First-principles data

Task: estimate the DFT (PBEsol) result for Ga4PAs3 (Pm).
Answer: E_form -0.3 eV/atom

Task: estimate the DFT (PBE) result for LuNi2B2C (I4/mmm, tetragonal).
Answer: cell volume per atom 11 Å3/atom

Task: estimate the SevenNet-l3i5 (machine-learned potential) result for Bi4AsO4Br (C2/m, monoclinic).
Answer: E_form -0.9 eV/atom

Task: estimate the DFT (PBEsol) result for NaCa (P4/mmm, tetragonal).
Answer: E_form 0.1 eV/atom

Task: estimate the DFT (PBEsol) result for InGaSb2 (P3m1).
Answer: Voigt–Reuss–Hill shear modulus 23.98 GPa, E_Hill 61.28 GPa, elastic constant C11 79.23 GPa, elastic constant C12 31.87 GPa, elastic constant C13 23.36 GPa and elastic constant C33 98.73 GPa

Q: What does BLYP give for Zr2AlC MAX phase (P63/mmc, hexagonal)?
A: The cell volume per atom is 18 Å3/atom.

Q: What does DFT (r2SCAN) give for rock-salt YAs (Fm-3m, cubic)?
A: The density of states within about 0.2 eV of the Fermi energy is 0.077 states/eV per atom, the Voigt–Reuss–Hill shear modulus is 57.38 GPa, the E_Hill is 139.4 GPa, the elastic constant C11 is 189.5 GPa, the elastic constant C12 is 27.29 GPa and the elastic constant C44 is 45.38 GPa.

Q: What does DFT (r2SCAN) give for Sn2ZnO3 (C2/m, monoclinic) ((001)-plane biaxial strain: +3%)?
A: The longest Sn bond length in the first coordination shell is 2.227 Å and the lattice strain Δd/d0 of the (001) planes is -0.268 %.

Task: estimate the vdW-DF-cx result for ordered Cs0.5Li0.5AgCl3 (I-4m2, tetragonal) (under an applied pressure of 1.5 GPa).
Answer: cell volume per atom 25 Å3/atom

Task: estimate the WC result for NiCuMg (P3m1, trigonal).
Answer: E_form 0.2 eV/atom

Task: estimate the MACE-MPA-0 (machine-learned potential) result for ordered Ge0.25Si0.75O2 (Immm, orthorhombic).
Answer: total energy with respect to the Cmmm-ordered phase 3.914 meV atom⁻¹

Task: estimate the DFT (r2SCAN) result for Sc5GaN6 (C2/m, monoclinic) (with the lattice vectors of Sc5InN6).
Answer: mean nearest-neighbour (NN) spacing 2.249 Å and mean distance between the gallium site and the 6 closest atoms 2.246 Å

Task: estimate the GFN1-xTB (tight binding) result for ordered W0.5Mo0.5S2 (P-6m2, hexagonal) (under uniaxial strain of +2.4% in the [11-20] direction, other dimensions fixed).
Answer: E(ε) − E(0) 5.174 meV atom⁻¹ and uniaxial stress (tension positive) 3.890 GPa

Q: What does DFT (PBEsol) give for RhPd (R-3m, rhombohedral) (+2.25% equibiaxial strain in (0001), other strain components zero)?
A: The mean nearest-neighbour (NN) spacing is 2.688 Å, the shortest bond length from Pd to its first coordination sphere is 2.741 Å and the longest Pd bond length in the first coordination shell is 2.791 Å.

Q: What does SevenNet-l3i5 (machine-learned potential) give for IrNi (Cmmm)?
A: The E_form is 0.1 eV/atom.

Task: estimate the DFT (PBE) result for Cs2LiInF6 (Fm-3m, cubic).
Answer: calculated density 4.781 g/cc, mean nearest-neighbour (NN) spacing 2.349 Å, a 8.866 Å and mean distance between the lithium site and the 6 closest atoms 2.301 Å

Q: What does optB86b-vdW give for SnZnTe2 (R3m, rhombohedral) (remark: doubtful: the gap is so narrow that the bands may be inverted)?
A: The hole eff. mass (directional harmonic avg.) is 0.262 m0.

Task: estimate the PW91 result for NaRu3Si2 (P6/mmm).
Answer: density of states within about 0.2 eV of the Fermi energy 0.959 states/eV per atom, spin polarization near the Fermi level -7.28 % and maximum local spin moment 0.484 μB

Task: estimate the r2SCAN+rVV10 result for Mn2Fe2PtNi5 (P4mm, tetragonal).
Answer: E_form -0.1 eV/atom

Q: What does PET-OMAD-S (machine-learned potential) give for Zr2Ni (I4/mcm, tetragonal) (under an applied pressure of 6 GPa)?
A: The minimum optical phonon frequency ω_min at the Γ point (imaginary modes negative) is 109.8 1/cm.

Q: What does MS2 give for RuNi2 (Amm2, orthorhombic)?
A: The density of states within about 0.2 eV of the Fermi energy is 1.339 states/eV per atom.

Task: estimate the DFT (PBEsol) result for NbP (P63/mmc, hexagonal) (remark: doubtful).
Answer: density of states within about 0.2 eV of the Fermi energy 0.658 states/eV per atom

Q: What does r2SCAN+D4 give for ordered Mg0.125Hg0.875S0.75Se0.25 (P3m1, trigonal)?
A: The theoretical E_gap is 0.0 eV.

Q: What does MACE-MPA-0 (machine-learned potential) give for ordered Ta0.5Nb0.5As0.5P0.5 (Imm2, orthorhombic) ((001)-plane biaxial strain: -0.75%)?
A: The cell volume per atom is 16 Å3/atom.

As measured, unstrained Na2CO3 (C2/m) has a volume of 11.56 Å³/atom (295 K, diffraction).
Task: estimate the MACE-MPA-0 (machine-learned potential) result for Na2CO3 (C2/m) (+1.2% biaxial strain in the (001) plane).
Answer: cell volume per atom 12 Å3/atom

Task: estimate the DFT (PBEsol) result for ScInO3 (P63/mmc, hexagonal) ((10-10)-plane biaxial strain: -3%).
Answer: lattice constant c 12.16 Å, calculated density 5.565 g/cc, mean nearest-neighbour (NN) spacing 2.053 Å, shortest bond length from In to its first coordination sphere 2.184 Å, longest In bond length in the first coordination shell 2.263 Å and lattice strain Δd/d0 of the (10-10) planes 3.097 %

Task: estimate the DFT (PBE) result for Sn2FeNbO6 (P4/mmm, tetragonal) (remark: not the ground state).
Answer: calculated density 6.294 g/cc, mean nearest-neighbour (NN) spacing 2.116 Å, a 3.970 Å, lattice constant c 8.073 Å and mean distance between the iron site and the 6 closest atoms 2.003 Å

Task: estimate the GLLB-SC result for InAlSe2 (Cm) (-2% uniaxial strain along [100]).
Answer: CBM effective mass 0.28 m0

Task: estimate the hybrid DFT (HSE06) result for ordered In0.5Ga0.5S0.5Se0.5 (P-6m2, hexagonal).
Answer: theoretical E_gap 1.5 eV

Task: estimate the DFT (PBEsol) result for Ni3Pb2S2 (R-3m, rhombohedral) ((0001)-plane biaxial strain: +2%).
Answer: E(ε) − E(0) 4.408 meV atom⁻¹ and average in-plane normal stress (+ tensile, − compressive) 2.105 GPa

Task: estimate the DFT (PBEsol) result for InGa4AlP6 (P3m1, trigonal) (with the lattice vectors of InGa4AlAs6).
Answer: CBM effective mass 0.06 m0

Q: What does PBE+U give for Cu2NiMn3O8 (R-3m, rhombohedral)?
A: The maximum local spin moment is 3.610 μB.